When potassium lithium aluminum hydride (K$_{2}$LiAlH$_{6}$) [No. 225] ((001)-plane biaxial strain: +0.8%) is calculated with DFT (r2SCAN), the static ε$_{r}$ is 9.2.
We ran DFT (r2SCAN) on Na2PbI4 [Cmmm] (-2.4% biaxial strain in the (001) plane) (remark: without LO-TO splitting) and found that its maximum zone-center phonon frequency (no LO-TO splitting) is 155 cm-1.
We ran hybrid DFT (HSE06) on In2S3 [R-3c] (-2% biaxial strain in the (11-20) plane) (remark: without LO-TO splitting) and found that its maximum zone-center phonon frequency (no LO-TO splitting) is 357 cm-1. Experimentally, unstrained In2S3 (beta, I41/amd) has a highest zone-centre phonon of 368 cm⁻¹ (300 K, Raman).
We ran BEEF-vdW on phi-AgIn$_{2}$ (pressure: 2 GPa) and found that its mean atomic volume is 23.5 Å³ per atom. Experiment gives AgIn2 (I4/mcm) at ambient pressure a volume of 22.17 Å³/atom (diffraction).
We ran SevenNet-0 (machine-learned potential) on cadmium zinc indium oxide (CdZn$_{2}$In$_{2}$O$_{6}$) [No. 160] ((11$\bar{2}$0)-plane biaxial strain: +1.5%) and found that its lowest ω$_{opt}$(Γ) (< 0 if imaginary) is 41.86 cm-1.
We ran optB88-vdW on Hf$_{2}$SnSe$_{4}$Te$_{2}$ [No. 156] and found that its calculated band gap E$_{g}$ is 0.00 eV.
When TaNi2 [P6/mmm] is calculated with DFT (LDA), the mean atomic volume is 12.3 Å³ per atom. In experiments on TaNi2 (I4/mmm), the volume is 13.11 Å³/atom (diffraction).
When Hf$_{3}$SSe$_{3}$Te$_{2}$ [No. 156] is calculated with HSE06+D3(BJ), the mean atomic volume is 24.8 Å³ per atom.
We ran rVV10 on scandium titanium sulfide (Sc$_{2}$TiS$_{4}$) [No. 65] and found that its mean atomic volume is 19.4 Å³ per atom.
When Li$_{2}$TlAsBr$_{6}$ [No. 148] is calculated with DFT (r2SCAN) (remark: without LO-TO splitting), the maximum zone-center phonon frequency (no LO-TO splitting) is 275 cm-1.
We ran DFT (PBEsol) on In3Ga2P5 [R3m] and found that its lowest ω$_{opt}$(Γ) (< 0 if imaginary) is 41.36 cm-1, its isotropic average of the lattice thermal conductivity tensor at room temperature is 31.86 W/(m·K), its lattice thermal conductivity κ$_{⊥}$ (normal to c) at room temperature is 34.28 W/(m·K) and its average κ$_{L}$ at room temperature (isotopically pure) is 32.52 W/(m·K).
When Al$_{3}$As$_{2}$Sb [No. 156] (pressure: 4 GPa) is calculated with DFT (PBEsol) (remark: without LO-TO splitting), the maximum zone-center phonon frequency (no LO-TO splitting) is 397 cm-1.
We ran hybrid DFT (HSE06) on the Nb-Pd compound Nb$_{2}$Pd [No. 140] and found that its calculated band gap E$_{g}$ is 0.00 eV.
We ran DFT (PBEsol) on InSn$_{3}$C$_{3}$N [No. 6] and found that its hole effective mass (harmonic mean over directions) is 0.195 m_0, its G$_{Hill}$ is 80.04 GPa, its E$_{Hill}$ is 200.5 GPa, its isotropic Poisson ratio (VRH) is 0.252 and its hardness (Vickers, empirical estimate) is 12.09 GPa.
When cadmium hafnium nitride (CdHfN$_{2}$) [No. 166] is calculated with GAM, the G$_{Hill}$ is 56.41 GPa, the E$_{Hill}$ is 151.2 GPa, the elastic stiffness coefficient c$_{11}$ is 344.6 GPa, the elastic stiffness coefficient c$_{12}$ is 95.11 GPa and the elastic stiffness coefficient c$_{13}$ is 76.06 GPa.
When the V-Pd-Pt compound V$_{2}$Pd$_{5}$Pt [No. 139] is calculated with hybrid DFT (HSE06) (remark: not the ground state), the DOS within ~0.2 eV of E$_{F}$ is 0.445 states/eV per atom, the spin polarization around the Fermi energy is 23.23 %, the G$_{Hill}$ is 79.76 GPa, the E$_{Hill}$ is 206.8 GPa, the elastic stiffness coefficient c$_{11}$ is 282.2 GPa and the elastic stiffness coefficient c$_{12}$ is 74.31 GPa.
When NiAs-type ScTe [No. 194] is calculated with r²SCAN+SOC, the DOS within ~0.2 eV of E$_{F}$ is 0.716 states/eV per atom and the average v$_{F}$ is 3.585 10⁵ m/s.
When CsRbCu$_{2}$BrCl$_{3}$ [No. 8] is calculated with PET-MAD-S 1.6 (machine-learned potential), the G$_{Hill}$ is 8.76 GPa, the E$_{Hill}$ is 23.48 GPa, the isotropic Poisson ratio (VRH) is 0.340, the longitudinal wave speed c$_{L}$ in a polycrystal is 3.044 km/s, the polycrystalline shear wave velocity is 1.500 km/s and the θ$_{D}$ from elastic constants is 164.4 K.
We ran hybrid DFT (HSE06) on bismuth tantalum oxide (BiTaO$_{4}$) [No. 88] and found that its calculated minimum vertical band gap is 4.798 eV. Measurements on BiTaO4 (P-1) find a band gap of 2.77 eV (powder, UV-visible diffuse reflectance).
We ran DFT (LDA) on ordered In0.25Ga0.25Al0.5Sb0.5As0.5 [Cm, no. 8] (remark: doubtful: the gap is so narrow that the bands may be inverted) and found that its electron effective mass is 0.04 m_0.
We ran HSE06+BSE on CaSO$_{4}$ [No. 31] and found that its E$_{b}$^exc of the direct-exciton ground state is 1.472 eV, its first bright exciton energy E$_{X}$ is 7.022 eV and its refractive index at λ = 589 nm from the Bethe–Salpeter equation is 1.659. Experimentally, CaSO4 (anhydrite, Cmcm) has a refractive index of 1.58 (at 589 nm, single listed index).
We ran DFT (r2SCAN) on SrY2O4 [Pnma] and found that its relative permittivity ε$_{r}$ (electronic contribution, averaged over directions) is 3.855 and its zero-frequency electronic refractive index (directional average) is 1.963.
When TaNbC2 [P-6] is calculated with DFT (r2SCAN), the mean atomic volume is 12.2 Å³ per atom.
When tantalum molybdenum indium carbide (TaMoInC) [No. 164] is calculated with MACE-MPA-0 (machine-learned potential), the G$_{Hill}$ is 80.16 GPa, the E$_{Hill}$ is 208.4 GPa, the elastic stiffness coefficient c$_{11}$ is 293.9 GPa, the elastic stiffness coefficient c$_{12}$ is 123.4 GPa, the elastic stiffness coefficient c$_{13}$ is 111.7 GPa and the elastic stiffness coefficient c$_{33}$ is 283.4 GPa.
We ran DFT (PBEsol) on SrAg2P4 [I4/mmm] and found that its mean atomic volume is 21.2 Å³ per atom.
When BeS [P-3m1] is calculated with HSE06+BSE, the E$_{b}$^exc of the direct-exciton ground state is 0.690 eV, the first bright exciton energy E$_{X}$ is 5.265 eV and the refractive index at λ = 589 nm from the Bethe–Salpeter equation is 2.319.
When Au$_{6}$Bi$_{3}$Te$_{2}$Se [No. 8] (using the Au$_{6}$Sb$_{3}$Te$_{2}$Se cell parameters) is calculated with DFT (PBEsol) (remark: without LO-TO splitting), the maximum zone-center phonon frequency (no LO-TO splitting) is 159 cm-1.
When scheelite ZrGeO$_{4}$ is calculated with DFT (LDA), the calculated band gap E$_{g}$ is 3.87 eV.
We ran DFT (r2SCAN) on the Zr-Fe-Co compound ZrFe$_{4}$Co [No. 160] and found that its density is 7.706 g cm⁻³, its average nearest-neighbor distance ⟨d$_{NN}$⟩ is 2.541 Å, its unit cell dimension a is 4.872 Å, its lattice parameter c is 11.75 Å, its average distance d$_{avg}$ from Co to the 6 nearest atoms is 2.411 Å and its average distance d$_{avg}$ from Fe to the 6 nearest atoms is 2.528 Å.
We ran hybrid DFT (HSE06) on barium zirconium tin oxide (Ba$_{2}$ZrSnO$_{6}$) [No. 225] and found that its density is 6.725 g cm⁻³, its average nearest-neighbor distance ⟨d$_{NN}$⟩ is 2.243 Å, its unit cell dimension a is 8.308 Å and its average distance d$_{avg}$ from Ba to the 12 nearest atoms is 2.937 Å.
We ran DFT (r2SCAN) on BaIrSnO6 [P312] (on the lattice of BaIrGeO6) and found that its calculated band gap E$_{g}$ is 0.20 eV.
We ran WC on TaMo2Ga [P4/mmm] and found that its mean atomic volume is 15.8 Å³ per atom.